First-principles data

* wolframite-type InVO4 (P2/c), +3% biaxial strain in the (001) plane: AM05 calculated Eg 1.63 eV
* Ni₂SiO₄ spinel, -1.5% biaxial strain in the (111) plane: PBEsol+SOC largest local spin magnetic moment μ_spin 1.557 μB, maximum on-site orbital magnetic moment (absolute value) 0.148 μB [expt.: Ni2SiO4 (Pnma): ordered moment = 2.08 μB (for Ni, the larger of two sites' moments, at 2 K, by neutron diffraction, on a powder)]
* triclinic NbTaP₄ (P1, #1): DFT-PBEsol average volume per atom 15.6 Å3/atom
* orthorhombic InZnAg₂La (Cmcm, #63): DFT (LDA) DOS within ~0.4 eV of EF 0.665 states/eV per atom